Simulation summary

MoSSe in P-6m2, #187
functional: LDA
calculated bandgap energy: 0.66 eV
expt.: MoSSe (P3m1): optical gap = 1.68 eV (film, 1 layer, photoluminescence)